Simulation summary

Formula	Space group	System	experiment	Method	Remark	Result
GeSi3	R3m	+1.5% biaxial strain in the (0001) plane	-	r²SCAN	-	calculated smallest direct gap 1.079 eV
Y2Mn2O7	Fd-3m	-	-	GGA-PBEsol	-	bulk modulus 210 GPa
CsTiICl2	P4/mmm	-2.25% uniaxial strain along [100], other dimensions held	-	GGA-PBE	-	net moment 0.4 μB/atom
HfSnS4	P-4m2	-	-	GGA-PBEsol	-	energy of formation -0.8 eV/atom
ordered W0.25Mo0.75Te2	Pmm2, No. 25	-	-	rev-vdW-DF2	doubtful	hole mass (harmonic mean over directions) 1.526 m_e
ordered NiGe0.25Si0.75	R3, No. 146	-2.4% biaxial strain in the (0001) plane	-	TPSS	-	density of states within about 0.2 eV of the Fermi level 0.372 states/eV per atom
3C-GaP	-	-	highest zone-centre phonon = 367 cm⁻¹ (zinc blende, Raman spectroscopy)	LDA	without LO-TO splitting	top optical phonon 364 cm-1
ScBa2NbO6	Amm2, No. 38	-	-	GGA-PBE	doubtful	mean electron mass 1.65 m_e
GdInGa2O6	Cm, No. 8	-	-	GGA-PBE	-	net moment 0.7 μB/atom
CsCl-type CsBr	-	-	-	GGA-PBE	-	volume 42 Å³/atom
ordered W0.5Mo0.5SSe	P3m1, No. 156	-	W0.5Mo0.5SSe (alloy, P63/mmc): optical gap = 1.74 eV (nanostructure, UV-Vis absorbance)	TPSS	-	calculated smallest direct gap 1.450 eV
wurtzite GaN	P63mc, No. 186	-	band gap = 3.39 eV (wurtzite, 298 K)	LDA	-	calculated band gap 2.1 eV
NaLaHf2O6	Amm2, No. 38	-	-	revPBE	doubtful: it includes the strain energy of another functional's geometry	energy of formation -3.1 eV/atom
TiO2	Pnma, No. 62	-	TiO2 (anatase, I41/amd): smallest direct gap = 3.98 eV (experiment quoted from earlier work)	GW (G0W0 from PBEsol)	-	calculated smallest direct gap 5.370 eV
ordered Ga0.5Al0.5N	Pm, No. 6	-	-	GGA-PBE	doubtful	hole mass (harmonic mean over directions) 0.842 m_e
Mg3Zn4O7	R3m, No. 160	R3m order with 29% unlike pairs	-	rigid-ion Morse (force field)	-	shear modulus (Hill average) 34.29 GPa; Young's modulus (Hill average) 94.98 GPa; elastic constant C11 206.2 GPa; elastic constant C12 112.0 GPa; elastic constant C13 94.78 GPa; elastic constant C33 223.1 GPa